- BaMoP2O8 in C2/m, #12, +0.8% (001) biaxial strain: GGA-PBEsol (remark: doubtful: differences from other cells or methods may come from unequal k-meshes, smearings or other settings) max. atomic spin moment ms 1.662 Bohr magnetons; vs experiment: unstrained BaMoP2O8 (monoclinic yavapaiite-type, C2/m): ordered moment = 1.42 μB (for Mo, 1.5 K, neutron powder diffraction)
- ordered TiGa0.5Al0.5 in Cmmm, #65, +1.5% (100) biaxial strain: GGA-PBEsol near-Fermi-level density of states (DOS, window half-width ≈ 0.2 eV) 0.842 states/eV per atom, Fermi-surface average of vF 3.228 10⁵ m/s, strain energy 4.345 meV per atom, direction-averaged in-plane stress σip (positive for tension) 3.414 GPa
- C49 titanium disilicide in Cmcm, #63, +1.5% (010) biaxial strain: PET-MAD-S 1.6 (machine-learned potential) V/N 14.4 Å³/atom; vs experiment: unstrained TiSi2 (Fddd): volume = 14.14 Å³/atom (diffraction)
- lanthanum lutetium aluminum oxide (LaLuAl2O6) in I-42m, #121, +1% (001) biaxial strain: GGA-PBEsol harmonic average of the effective mass of holes over crystal directions 1.138 m_e, strain energy 1.965 meV per atom, direction-averaged in-plane stress σip (positive for tension) 3.249 GPa
- nickel zinc titanium oxide (NiZnTi2O6) in R3, #146, uniaxial strain ε = -3% along [1-100]: WC (remark: doubtful) me* 2.52 m_e
- cubic tungsten trioxide, +1% (001) biaxial strain: AM05 V/N 14.1 Å³/atom; vs experiment: unstrained WO3 (P21/c): volume = 13.22 Å³/atom (diffraction)
- zirconium nitride (ZrN) in P63/mmc, #194: GGA-PBEsol (remark: doubtful) Fermi-surface average of vF 4.765 10⁵ m/s
- IrCu2Al3 in Cmmm, +1.2% biaxial strain in the (001) plane: GGA-PBEsol near-Fermi-level density of states (DOS, window half-width ≈ 0.2 eV) 0.262 states/eV per atom, strain energy 1.731 meV per atom, direction-averaged in-plane stress σip (positive for tension) 1.846 GPa
- Pt3PdSi2 in Amm2, -1% biaxial strain in the (010) plane: MACE-MPA-0 (machine-learned potential) V/N 14.7 Å³/atom
- GaAlSbBi in P3m1, #156, +0.75% (0001) biaxial strain: GGA-PBE strain energy 0.991 meV per atom, direction-averaged in-plane stress σip (positive for tension) 0.706 GPa
- platinum nickel silicide (PtNiSi2) in Pmc21, #26: PET-OMAD-S (machine-learned potential) V/N 13.3 Å³/atom
- ordered Ga1.5Al0.5O3 in R3, #146: GGA-PBE theoretical smallest valence-to-conduction band gap at the same k-point 3.213 eV; vs experiment: Ga1.5Al0.5O3 (alloy, monoclinic beta, C2/m): band gap = 5.15 eV (film, XPS energy loss onset)
- Ni6GeSi5 in Pmm2, -2.4% biaxial strain in the (001) plane: GGA-PBEsol lattice parameter along the a axis 2.950 angstrom, unit-cell parameter b 3.187 angstrom, lattice constant c 14.33 angstrom, crystal density 6.966 g cm⁻³, nearest-neighbor distance averaged over all atoms 2.343 angstrom, minimum first-shell distance around Si 2.330 angstrom
- AlBN2 in Amm2, #38, at p = 1 GPa: rVV10 theoretical band-gap energy 2.60 eV
- IrAg in Cmmm: DFT-LDA near-Fermi-level density of states (DOS, window half-width ≈ 0.2 eV) 1.131 states/eV per atom, Fermi-surface average of vF 3.722 10⁵ m/s
- ordered In0.75Ga0.25As in P-43m, #215, in the unit cell of In3GaP4: GGA-PBE theoretical band-gap energy 0.47 eV; vs experiment: unstrained In0.75Ga0.25As (alloy, F-43m): band gap = 0.57 eV (13 K, photoluminescence)
- molybdenum (Mo) in Im-3m, #229: PW91 V/N 15.8 Å³/atom; vs experiment: volume = 15.59 Å³/atom (diffraction)
- intermetallic ZrMnAuIn in P4mm, #99, +1% (110) biaxial strain: GGA-PBE (remark: doubtful) strain energy 1.767 meV per atom
- Zn2STe in R3m, +1.6% biaxial strain in the (0001) plane, other dimensions held: PET-OMAD-S (machine-learned potential) strain energy 4.883 meV per atom, direction-averaged in-plane stress σip (positive for tension) 2.062 GPa
- SnSi5C6 in P3m1, #156: r²SCAN formation energy from the elements -0.07 eV per atom
- In3Ga2Sb2As3 in R3m, #160: SevenNet-0 (machine-learned potential) (remark: without LO-TO splitting) ω_max(Γ) 201 cm-1
- Ga2AlAs2P in I-4m2, #119: PBEsol+D3(BJ) harmonic average of the effective mass of holes over crystal directions 0.181 m_e
- ordered Ge0.25Si0.75 in P3m1, #156, +3% (0001) biaxial strain, out-of-plane dimension fixed: GFN1-xTB (tight binding) theoretical band-gap energy 0.43 eV
- SnGeSiO6 in P2, #3: GGA-PBE V/N 17.8 Å³/atom
- indium gallium aluminum nitride (In4GaAlN6) in P3m1, #156: GFN1-xTB (tight binding) GH 32.21 GPa, VRH Young's modulus 85.50 GPa, C11 127.1 GPa, C12 59.12 GPa, C13 55.78 GPa, C33 148.6 GPa
- ScInSiGeO7 in P1, #1: GGA-PBE V/N 12.6 Å³/atom
- ordered Ge0.375Si0.625 in P3m1, #156, -0.5% (0001) biaxial strain: GFN1-xTB (tight binding) V/N 22.7 Å³/atom
- ordered InP0.25As0.75 in P-43m, #215, uniaxial strain ε = +1.6% along [111]: GFN1-xTB (tight binding) wavenumber of the lowest-lying optical phonon at the Brillouin zone centre (negative if imaginary) 21.04 cm-1
- Na4H3F in Pm-3m, #221, uniaxial strain ε = +0.5% along [110]: PET-OMat-S (machine-learned potential) V/N 13.8 Å³/atom
- ZrMn2 in P63/mmc, on the lattice of TiMn2: LAK theoretical band-gap energy 0.00 eV
- intermetallic HfTa in Cmmm, #65, +1.5% [001]/[010] shear strain: GGA-PBEsol theoretical band-gap energy 0.00 eV
- TiGeO4 in Cmmm, #65: B3LYP theoretical band-gap energy 3.05 eV